Simulation summary

| compound | space group | method | result | observed |
|---|---|---|---|---|
| KPbO2 | P-1, No. 2 | HSE06 hybrid DFT | calculated E_g^dir 2.68 eV; calculated E_g^SOC 2.55 eV; calculated direct band gap with SOC 2.68 eV | - |
| Rb3AuH4 | Pmmn | HSE06 hybrid DFT | calculated E_g^dir 2.89 eV; calculated E_g^SOC 2.80 eV; calculated direct band gap with SOC 2.86 eV | - |
| K2SnAs2S6 | P-3, No. 147 | GW (G0W0 from r2SCAN) | calculated E_g^dir 2.53 eV; QP weight at the VBM 0.75; quasiparticle weight at the conduction band minimum 0.78; calculated E_g^SOC 2.24 eV; calculated direct band gap with SOC 2.53 eV | band gap = 1.89 eV (powder, diffuse reflectance) |
| Li2Ni3RhO8 | C2/m, No. 12 | HSE06 hybrid DFT | calculated E_g^dir 1.20 eV | - |
| ordered MgSnAs1.5P0.5 | C2, No. 5 | HSE06 hybrid DFT | calculated E_g^dir 1.49 eV; calculated E_g^SOC 1.42 eV; calculated direct band gap with SOC 1.42 eV | - |
| C10H16Cl2Si2 | P21/c | HSE06 hybrid DFT | calculated E_g^dir 5.30 eV; calculated E_g^SOC 5.30 eV | - |
| Ca3SnSi2O9 | P2_1/c, No. 14 | HSE06 hybrid DFT | calculated E_g^dir 5.51 eV; calculated E_g^SOC 5.48 eV; calculated direct band gap with SOC 5.51 eV | - |
| PtS2 | Fd-3m | HSE06 hybrid DFT | calculated E_g^dir 2.20 eV; calculated E_g^SOC 2.09 eV; calculated direct band gap with SOC 2.23 eV | PtS2 (P-3m1): band gap = 0.7 eV (powder, quoted from Hulliger) |
| NaCdCl3 | R-3, No. 148 | HSE06 hybrid DFT | calculated E_g^dir 5.34 eV; calculated E_g^SOC 5.23 eV | - |
| C18H28Br2O2 | P-1 | HSE06 hybrid DFT | calculated E_g^dir 4.36 eV; calculated E_g^SOC 4.29 eV | - |
| CaMgNp2O8 | Cmmm | HSE06 hybrid DFT | calculated E_g^dir 3.30 eV | - |
| Mn3GeO6 | R3, No. 146 | HSE06 hybrid DFT | calculated E_g^dir 2.25 eV | - |
| Sn(SeO3)2 (tin(IV) selenite) | R3, No. 146 | HSE06 hybrid DFT | calculated E_g^dir 4.70 eV; calculated E_g^SOC 4.57 eV; calculated direct band gap with SOC 4.65 eV | - |
| SrCdGeSe4 | Ama2, No. 40 | HSE06 hybrid DFT | calculated E_g^dir 2.34 eV; calculated E_g^SOC 2.31 eV | band gap = 1.9 eV (orthorhombic) |
| CdFe2AsO4 | C2/c, No. 15 | HSE06 hybrid DFT | calculated E_g^dir 0.72 eV | - |
| Cs2WBr4Cl2 | C2/m, No. 12 | HSE06 hybrid DFT | calculated E_g^dir 1.33 eV | - |
| Li4Mn3Sb(PO4)4 | P1, No. 1 | HSE06 hybrid DFT | calculated E_g^dir 3.38 eV; calculated E_g^SOC 2.23 eV | - |
| CHCuN7 | P2_12_12_1, No. 19 | r2SCAN+rVV10 | calculated E_g^dir 1.35 eV | - |
| ZnO | Pbca | HSE06 hybrid DFT | calculated E_g^dir 2.56 eV; calculated E_g^SOC 2.55 eV | ZnO (P63mc): band gap = 3.3 eV (298 K); ZnO (wurtzite, P63mc): band gap = 3.2 eV |
| TlCdCrF6 | Imma, No. 74 | HSE06 hybrid DFT | calculated E_g^dir 5.18 eV; calculated E_g^SOC 5.08 eV | - |
| K3YSb2O6 | P-3m1, No. 164 | r2SCAN meta-GGA | calculated E_g^dir 3.64 eV; calculated E_g^SOC 3.22 eV | - |
| Ac2OsO6 | P2_1/c, No. 14 | HSE06 hybrid DFT | calculated E_g^dir 1.57 eV | - |
| NaTl2AlF6 | R-3m | HSE06 hybrid DFT | calculated E_g^dir 6.02 eV; calculated E_g^SOC 5.69 eV; calculated direct band gap with SOC 5.75 eV | - |
| K3Zn2CoF9 | P-3m1 | HSE06 hybrid DFT | calculated E_g^dir 5.09 eV | - |